DFT results

Calculations on the (100) surface of BaBiO2Cl in Cmcm (8.7 Å film) with r2SCANh yield an ionization potential (IP) of 5.16 eV. In the lab, CdS (P63mc) shows an ionisation energy of 7.21 eV. With PBE0@PBE, we obtain for the (11-20) surface of wurtzite CdS in P63mc (6.2 Å film) an ionization potential (IP) of 7.11 eV. Calculations on the (010) surface plane of HgZn₅Te₆ in Cm (film 13.0 angstroms in thickness) with PBEsol+D3 yield an ionization potential (IP) of 5.16 eV. With DFT (LDA), we obtain for the (010) surface plane of ScInS₃ in Cm (film 3.8 angstroms in thickness) an ionization potential (IP) of 6.58 eV. With vdW-DF-cx, we obtain for the (001) surface plane of ZrTiO₄ in P2₁ (film 5.1 angstroms in thickness) an ionization potential (IP) of 4.37 eV. Calculations on a two-dimensional crystal of InGaSSe in P3̄m1 (1 layer thick) with r2SCAN+rVV10 (remark: doubtful) yield an ionization potential (IP) of 6.11 eV. With DFT-HSE06, we obtain for a two-dimensional crystal of MgSnI₄Br₂ an ionization potential (IP) of 7.32 eV. Calculations on the (010) surface plane of HfTiO₄ in P2₁/m (film 3.6 angstroms in thickness) with WC yield an ionization potential (IP) of 7.79 eV. Measurements on SnS2 (P-3m1) find an ionisation energy of 6.44 eV (single crystal, 300 K, slight surface contamination, possible band bending, XPS). With PBE+D3(BJ), we obtain for a two-dimensional crystal of 2H-SnS₂ (3-layer stack) an ionization potential (IP) of 6.67 eV. With DFT-PBE, we obtain for the (112̄0) surface plane of LiCl in P6₃mc (film 11.8 angstroms in thickness) an ionization potential (IP) of 7.59 eV. Calculations on the (100) surface plane of AlTaO₄ in C2/m (film 17.4 angstroms in thickness) with HSE06@PBE yield an ionization potential (IP) of 8.88 eV. With DFT-PBE, we obtain for the (112̄0) surface plane of MgZnSe₂ in R3m (film 16.6 angstroms in thickness) an ionization potential (IP) of 5.91 eV. With PBEsol+D3(BJ), we obtain for a two-dimensional crystal of Hf₂S₃Se in Cm (3-layer stack) an ionization potential (IP) of 5.78 eV. Calculations on a neutral Pt vacancy (next to 6 S) in a sheet of Pt4SeS7 (36-atom cell) with DFT-PBE (remark: doubtful) yield an ionization potential (IP) of 6.07 eV. With PBE+D3(BJ), we obtain for a sheet of Bi4S3Te3 in C2/m (2 layers) an ionization potential (IP) of 5.38 eV. Experiment gives GeSe (orthorhombic (GeS-type, Pnma)) an ionisation energy of 5.47 eV (photoemission). Calculations on a sheet of alpha-GeSe in Pnma (2 layers) with DFT (LDA) yield an ionization potential (IP) of 4.78 eV. Calculations on a sheet of HfZrN2Cl2 in R3m (3 layers) with PBE+D3(BJ) yield an ionization potential (IP) of 6.55 eV. Calculations on the (112̄0) surface plane of GaAlN₂ in P3m1 (film 4.7 angstroms in thickness) with PBEsol+D3 yield an ionization potential (IP) of 5.46 eV. With DFT-HSE06, we obtain for the (001) surface plane of SiS₂ in Pa3̄ (film 11.4 angstroms in thickness) (remark: doubtful: the cells may differ in a second way, such as a distortion that only some of them made, so their differences needn't come from the stated change) an ionization potential (IP) of 6.07 eV. With PBE+D3(BJ), we obtain for a two-dimensional crystal of Bi₂InSbTe₆ in Cm (2-layer stack) (remark: doubtful) an ionization potential (IP) of 4.81 eV. Calculations on the (100) surface plane of Al₂PAs in Pmn2₁ (film 3.9 angstroms in thickness) with rSCAN yield an ionization potential (IP) of 6.14 eV. With r2SCAN+rVV10, we obtain for a sheet of Ga2SeS in P63mc (1 layer) (remark: doubtful) an ionization potential (IP) of 6.18 eV. Calculations on the (100) surface plane of InBiGaAlSb₄ in I4̄ (film 15.9 angstroms in thickness) with HSE03 (remark: doubtful: the cell's symmetry or starting geometry may have kept it from a lower structure) yield an ionization potential (IP) of 4.57 eV. With PBE+D3(BJ), we obtain for a sheet of TiRhCl6 in C2 (1 layer) (remark: doubtful: the cell's symmetry or starting geometry may have kept it from a lower structure) an ionization potential (IP) of 5.28 eV.